DFT results

Within PBEsol+U, ZnNi2V2O8 [Cmce] is found to have a largest local magnetic moment (spin contribution) of 1.788 Bohr magnetons. Within HSE06 hybrid DFT, Zn₂AgNi₂Ca [P3̄m1] is found to have a formation energy from the elements of -0.1 eV per atom. Sn₂GaFe₃ [P6/mmm] was studied in GGA-PBEsol, where its formation energy from the elements equals -0.1 eV per atom. Lu₂NSeF [C2/m] was studied in PET-MAD-S 1.6 (machine-learned potential), where its arithmetic mean of the Voigt and Reuss shear moduli equals 43.94 GPa, its VRH Young's modulus equals 111.2 GPa, its frequency of the highest optical mode at Γ in the computed cell equals 642.1 1/cm, its polycrystalline Poisson's ratio ν (Hill average) equals 0.266, its speed of sound (longitudinal, polycrystalline) equals 3.952 km/s and its transverse wave speed cT in a polycrystalline solid equals 2.233 km/s. Ga₃LaMg₄ [P4/mmm] was studied in GGA-PBEsol, where its electron-phonon resistivity at 300 K equals 16 micro-ohm cm. Al₃Ga₂InP₆ [P3m1] was studied in vdW-DF3-opt2, where its formation energy from the elements equals -0.5 eV per atom. Within PBEsol+DMFT, NbHf₂Sb [P4/mmm] is found to have a computed VBM–CBM gap of 0.0 eV. PbHgF₆ [R3̄] was studied in AM05, where its lowest optical phonon frequency at Γ (imaginary shown as negative) equals 45.60 1/cm. zinc-blende cadmium telluride was studied in PET-OMat-S (machine-learned potential) (remark: doubtful), where its κl,avg (300 K) equals 5.793 W/m-K and its Tr(κL)/3 at room temperature with zero isotopic mass variance equals 5.897 W/m-K. Experiment gives it a thermal conductivity of 0.06 W/(cm K) (300 K). La₂BaS₄ [Fd3̄m] was studied in r2SCAN meta-GGA, where its crystallographic density Dx equals 3.817 g/cm^3, its average nearest-neighbor distance ⟨dNN⟩ equals 2.924 Å, its lattice constant a equals 12.37 Å and its average bond length from S to its 4 closest atoms equals 2.936 Å. Experimentally, La2BaS4 (Th3P4 type, I-43d) has a density of 5.09 g/cm³ (X-ray density). LaAu2ZnSi2 [P-3m1] was studied in HSE06 hybrid DFT, where its mean atomic volume equals 19 Å³ per atom. MgAuCu2 [I4/mmm] was studied in r2SCAN meta-GGA, where its formation energy from the elements equals -0.2 eV per atom. Within r2SCAN meta-GGA, Al₃B₂P₄Sb [R3m] is found to have a near-Fermi-level density of states (DOS, window half-width ≈ 0.2 eV) of 0.132 states/eV per atom. Within PET-OMat-S (machine-learned potential), Cu₅Sc [F4̄3m] is found to have a mean atomic volume of 14 Å³ per atom. In₂Ga₃As₄Sb [Imm2] was studied in HSE06 hybrid DFT, where its computed VBM–CBM gap equals 0.3 eV. Within LDA+U, FeTlB₂O₆ [R3̄] (at the lattice parameters of InFeB₂O₆) is found to have a largest local magnetic moment (spin contribution) of 4.301 Bohr magnetons. Within r2SCAN+D3(BJ), hafnium disulfide (HfS₂) [R3̄m] (at 1.5 gigapascals) is found to have a lowest optical phonon frequency at Γ (imaginary shown as negative) of 162.4 1/cm. LuCuO2 [P63/mmc] was studied in LAK (remark: doubtful: it includes the strain energy of another functional's geometry), where its formation energy from the elements equals -2.7 eV per atom. Within GGA-PBEsol, Sn2Si2CGe3 [Amm2] (remark: without LO-TO splitting) is found to have a top zone-centre optical mode of 507 1/cm. Within TASK, B₂NP [P4̄m2] is found to have a computed minimum direct energy gap of 0.754 eV. SnCdCuAgSe₂S₂ [P1] was studied in GGA-PBEsol, where its formation energy from the elements equals -0.3 eV per atom. Within PET-MAD-S 1.6 (machine-learned potential), PbCaSO₆ [P312] is found to have a C44 of 44.32 GPa, a polycrystalline Poisson's ratio ν (Hill average) of 0.293, a speed of sound (longitudinal, polycrystalline) of 5.713 km/s, a transverse wave speed cT in a polycrystalline solid of 3.090 km/s and a ΘD (elastic) of 443.6 K. Within r2SCAN meta-GGA, Ge4PbC3 [P3m1] (on the lattice of Ge4SnC3) is found to have an average nearest-neighbor distance ⟨dNN⟩ of 1.973 Å and an average Pb-site bond length (3 nearest neighbors) of 2.221 Å. Within PET-OMat-S (machine-learned potential), HfS [P63/mmc] is found to have a lowest optical phonon frequency at Γ (imaginary shown as negative) of 112.6 1/cm. PtSrAs₂O₈ [C2/m] was studied in r2SCAN meta-GGA, where its mean atomic volume equals 14 Å³ per atom. Within HSE06 hybrid DFT, SnPb3F4Br4 [Cm] is found to have a computed minimum direct energy gap of 3.327 eV. La2PdCuZn4 [Amm2] was studied in PET-MAD-S 1.6 (machine-learned potential), where its lowest optical phonon frequency at Γ (imaginary shown as negative) equals 59.05 1/cm. full-Heusler Ru₂VSi was studied in MS-B86bl (remark: not the ground state), where its near-Fermi-level density of states (DOS, window half-width ≈ 0.2 eV) equals 0.538 states/eV per atom, its mean magnitude of the group velocity on the Fermi surface equals 2.167 10⁵ m/s, its spin polarization P close to the Fermi level equals 99.53 % and its largest local magnetic moment (spin contribution) equals 1.004 Bohr magnetons. Within r2SCAN+rVV10+SOC, CsRbBr2 [R-3m] is found to have a computed minimum direct energy gap of 4.688 eV. Within SevenNet-0 (machine-learned potential), Ni₅CuAl₆ [Immm] is found to have a mean atomic volume of 14 Å³ per atom. Within HISS, B₆Si [R3̄m] is found to have a mean atomic volume of 9 Å³ per atom. In experiments on B6Si (Pm-3m), the volume is 10.06 Å³/atom (diffraction). Mg₂SSe [R3̄m] (at 5 gigapascals) was studied in r2SCAN meta-GGA, where its computed minimum direct energy gap equals 3.591 eV.